Calculated properties

| Crystal | Space group | System | Theory | Theoretical band gap [eV] | measured |
|---|---|---|---|---|---|
| K8OF3 | R-3m | - | r2SCAN+rVV10 | 0.00 | - |
| KNa2BP2 | P42/mnm | - | DD-RSH-CAM | 3.44 | - |
| NaLiPb2Te3 | R3m | - | HSE06 | 1.88 | - |
| Na2LiGaF6 | R3 | - | HSE06 | 8.81 | - |
| CaCdGe2O6 | R3 | - | HSE06 | 4.22 | - |
| MgSb2O6 | P-31m | - | HSE06 | 4.36 | MgSb2O6 (P42/mnm): band gap = 4.05 eV (powder, UV-vis diffuse reflectance) |
| Rb5(NO2)(OH)4 | P1 | - | HSE06+D3 | 4.22 | - |
| ZnAl2SiP4 | Pmn21 | - | HSE06 with spin-orbit coupling | 2.21 | - |
| cristobalite-type BPO4 | - | - | DD-RSH-CAM | 12.42 | - |
| B2 SrO | - | - | HSE06 | 4.33 | SrO (Fm-3m): band gap = 6.0 eV |
| InAlTe3 | R3m | - | r2SCAN+rVV10 | 0.68 | - |
| CdI2-type SiS2 | - | - | HSE06 | 2.22 | - |
| CsHgI3 | Pmm2 | - | HSE06 | 2.17 | - |
| LuTaO4 | P21 | - | HSE06 | 4.87 | - |
| Bi2ScO4I | P4/mmm | - | HSE06 | 2.34 | - |
| Ag3VO4 | R3c | - | HSE06 | 2.36 | - |
| Pt4Be3 | Im-3m | - | r2SCAN | 0.00 | - |
| BaCuSF | P4/nmm | - | an optimally tuned hybrid with spin-orbit coupling | 3.22 | band gap = 3.2 eV (optical measurement) |
| C15 YFe2 | - | - | r2SCAN | 0.00 | - |
| ReTcZn | I4mm | - | r2SCAN | 0.00 | - |
| CdAsS3 | C2/m | - | HSE06 | 2.57 | - |
| NbOBrCl | C2 | start: r²SCAN | GW (G0W0 from r2SCAN) | 2.18 | - |
| ilmenite-type LiAsO3 | R-3 | - | HSE06 | 6.00 | - |
| Rb2Te3 | Pnma | - | HSE06 | 1.40 | - |
| Ba2BiAlO6 | Fm-3m | - | HSE06 | 1.46 | - |
| Sr(NO3)2 | Pa-3 | - | HSE06 | 5.87 | - |
| Mg2SnGeP4 | I-42m | - | HSE06 | 1.27 | - |
| AlGeF7 | Imma | - | HSE06 | 8.43 | - |
| ZrTi2S6 | R-3 | - | HSE06 | 1.05 | - |
| Zn2P2Se6 | C2/m | - | HSE06 | 2.18 | - |
| Li2B4O7 | I41cd | - | HSE06 | 8.03 | optical gap = 7.3 eV (absorption edge) |
| NaSnP | R3m | start: r²SCAN | GW (G0W0 from r2SCAN) | 1.24 | NaSnP (P63mc): optical gap = 0.95 eV (from a Tauc plot for an indirect gap, at an unstated temperature, by diffuse reflectance) |